Calculations on orthorhombic InS3Sc [Cmc2_1, no. 36] with SCAN+rVV10 yield an average volume per atom of 23.3 A^3/atom.
With rVV10, we obtain for SnBi4S7 [P-3m1] a K0 of 40 GPa.
Calculations on monoclinic C4CdN4PbS4 [C2, no. 5] with r²SCAN (remark: doubtful: it relaxed to a cell whose proportions differ from the given one's by over 8%; without LO-TO splitting) yield a highest phonon wavenumber at q = 0 (without LO–TO splitting) of 2055 1/cm.
With GGA-PBEsol, we obtain for BaSr3Pt2I2 [Pm] a mean Sr–neighbor distance (4 nearest neighbors) of 3.187 Å and a mean Ba–neighbor distance (4 nearest neighbors) of 3.211 Å.
Calculations on Cu2ZnPbS4 [I-42m] with HSE yield a minimum optical phonon frequency ω_min at the Γ point (imaginary modes negative) of 68.95 1/cm.
Calculations on tetragonal Al2SrTe4 [I422, no. 97] with GW (G₀W₀@HSE06) yield a calculated band gap Eg of 2.71 eV.
Calculations on trigonal Ga4In2PSb5 [P3m1, no. 156] ((11-20) in-plane biaxial strain of +1.2%) with r²SCAN yield an average volume per atom of 29.9 A^3/atom.
With PET-OMat-S (machine-learned potential), we obtain for cubic AlHfRh2 [Fm-3m, no. 225] a minimum optical phonon frequency ω_min at the Γ point (imaginary modes negative) of 127.6 1/cm.
Calculations on NiCoGa2 [P4/mmm] with HSE yield a density of electronic states g(E) within roughly 0.2 eV on either side of the Fermi level of 0.204 states/eV per atom and a mean Fermi speed of 8.475 10⁵ m/s.
When KNbO3 (orthorhombic, Amm2) is measured, the density is 4.617 g/cm³. Calculations on rhombohedral perovskite KNbO3 with r²SCAN yield an a of 5.680 Å, a c-axis length of 6.985 Å, a theoretical density of 4.595 g cm⁻³, an average nearest-neighbor distance of 2.066 Å and a mean K–neighbor distance (12 nearest neighbors) of 2.846 Å.
With r2SCANh, we obtain for cubic double perovskite Ba2O6WZn a calculated lowest direct band-gap energy E_dir of 4.342 eV.
When CoO2Pd (R-3m) is measured, the highest zone-centre phonon is 730 cm⁻¹ (delafossite, single crystal). With HSE, we obtain for delafossite CoO2Pd (remark: without LO-TO splitting) a highest phonon wavenumber at q = 0 (without LO–TO splitting) of 754 1/cm.
Experimentally, Al0.75Ga0.25N (alloy, wurtzite, P63mc) has a band gap of 5.25 eV (film, 300 K, deep-UV photoluminescence). With vdW-DF3-opt2, we obtain for GaAl3N4 [P3m1] (at 10 GPa) a calculated lowest direct band-gap energy E_dir of 3.574 eV.
With GGA-PBEsol, we obtain for spinel CdIn2O4 [Fd-3m, no. 227] (+1% [001] uniaxial strain) an energy relative to the unstrained structure of 0.364 meV atom⁻¹ and a uniaxial stress σ (positive in tension) of 0.853 GPa.
With HSE, we obtain for In7PSb6 [I-4m2] a calculated lowest direct band-gap energy E_dir of 0.292 eV.
Calculations on hexagonal AgC2Pd [P6_3/mmc, no. 194] with r²SCAN yield a calculated band gap Eg of 0.00 eV.
Calculations on hexagonal GaNaSi [P6_3/mmc, no. 194] with HSE yield a formation energy per atom of -0.08 eV atom⁻¹.
With r²SCAN, we obtain for tetragonal Ba2FInO3 [P4/nmm, no. 129] ((001) in-plane biaxial strain of -2%) an average volume per atom of 17.0 A^3/atom.
Calculations on tetragonal Mg2Se4Si [I-42m, no. 121] with MS-PBEl yield an average volume per atom of 28.0 A^3/atom.
Calculations on tetragonal AuCuSc2Te4 [I-42m, no. 121] with r²SCAN yield a formation energy per atom of -0.74 eV atom⁻¹.
Calculations on orthorhombic Ga2O4Zn [Imma, no. 74] with r²SCAN yield a formation energy per atom of -1.95 eV atom⁻¹.
Calculations on YNiSi2 [R-3m] with r2SCAN+rVV10 yield a ρλ figure of merit for basal-plane transport of 15.01 10⁻¹⁶ Ω m² and a c-axis resistivity scaling figure of merit (ρ0λ) of 17.27 10⁻¹⁶ Ω m².
Calculations on monoclinic CGe3Sn2 [Cm, no. 8] with HSE yield a density of electronic states g(E) within roughly 0.2 eV on either side of the Fermi level of 0.017 states/eV per atom.
With rVV10, we obtain for hexagonal HfMo2S8W [P-6m2, no. 187] a formation energy per atom of -1.02 eV atom⁻¹.